Simulation summary

PET-OMat-S (machine-learned potential) gives GeSi3 (space group Fmm2) a volume of 22.3 Å³/atom.
PBEsol gives tetragonal Cs3ZnCl5 (space group I4/mcm) (+3% [110] uniaxial strain, lateral dimensions fixed) (remark: doubtful) a direction-averaged hole mass mh (harmonic mean) of 2.181 m_0.
In the lab, BiSbSe2Te (R3m) shows a highest zone-centre phonon of 186.6 cm⁻¹ (5 K, polarised Raman scattering). PBE+D3(BJ) gives rhombohedral BiSbSe2Te (space group R3m) (remark: without LO-TO splitting) a highest phonon wavenumber at q = 0 (without LO–TO splitting) of 181 cm^-1.
PET-MAD-S 1.6 (machine-learned potential) gives rhombohedral Hg5STe4 (space group R3m) (remark: without LO-TO splitting) a highest phonon wavenumber at q = 0 (without LO–TO splitting) of 237 cm^-1.
PBEsol gives monoclinic FeNiO2 (space group C2/m) a maximum local spin moment of 3.306 μ_B.
r2SCAN+rVV10 predicts that trigonal Pb2SeCTe5 (space group P3m1) has a volume of 28.9 Å³/atom.
PBEsol predicts that CaSrNF (space group R3m) (+0.5% biaxial strain in the (0001) plane) has a volume of 16.9 Å³/atom.
PBE gives FeNiB2 (space group I-4m2) (-3.6% biaxial strain in the (001) plane) a mean density of states in a window of roughly ±0.2 eV centred on EF of 0.546 states/eV per atom, a spin polarization P close to the Fermi level of -18.55 %, a maximum local spin moment of 1.223 μ_B, an E(ε) − E(0) of 30.41 meV per atom and a mean in-plane stress (negative in compression) of -17.29 GPa.